| Compound | Space group | Case | Theory | Result | measured |
|---|---|---|---|---|---|
| TiTa3S6 | P63/mcm | - | rev-vdW-DF2 | volume 17.7 Å³/atom | - |
| AcNiC2 | Pmc21 | (111) surface, no spin | r²SCAN | surface energy 1.00 J/m2 | - |
| Sn5O6 | P21/c | (100) surface | r²SCAN | surface energy 0.08 J/m2 | - |
| Ca14Ti13H2O39 | Pm | - | r²SCAN | net moment 0.00 μB/atom | - |
| MAB phase manganese aluminium boride | Cmmm | - | r²SCAN | volume 9.6 Å³/atom | volume = 9.35 Å³/atom (diffraction) |
| NiFeAs4O8 | P-4b2 | - | r2SCAN+U | net moment 0.00 μB/atom | - |
| CsMg4Ga5Te12 | P1 | - | derived from HSE06, and from the study of doping limits (r2SCAN, against HSE06's band edges) | span between the two doping limits 0.48 eV | - |
| Hf6Pd4Pt4Al3Sn3 | P-4m2 | - | r²SCAN | density 11.82 g/cm³; cohesive energy 5.85 eV/atom; states at Fermi level 0.35 per eV per atom | - |
| Zr9N11 | P2/m | compare: mixture | GGA-PBEsol | volume in PBEsol 13.79 Å³ per atom; formation energy in PBEsol -1.671 eV per atom | - |
| NdTiO2N | P212121 | - | HSE06+D3 | density 6.80 g/cm³; energy above competing phases 4 meV/atom | - |
| (11-1)-oriented BaAcSiO3N surface | P21/c | - | r²SCAN | surface energy 1.07 J/m2 | - |
| Bi12NiGa11O48 | Cmmm | - | HSE | volume 11.6 Å³/atom | - |
| (11-21)-oriented Ho3Cu3AlSi2 surface | P-62m | - | r²SCAN | surface energy 1.46 J/m2 | - |
| RbAgMgSnO4 | P21/c | - | r²SCAN | density 5.97 g/cm³; energy above competing phases 37 meV/atom; cohesive energy 4.25 eV/atom | - |
| KZr2N3 | I4/mmm | neutral N vacancy | GGA-PBEsol | change of the net moment by a vacancy 0.00 μB | - |
| LiCa6Mg4ScS12 | C2 | - | a fit to the RPA's screening (on r2SCAN's bands) | inverse range of the screening 1.29 Å⁻¹ | - |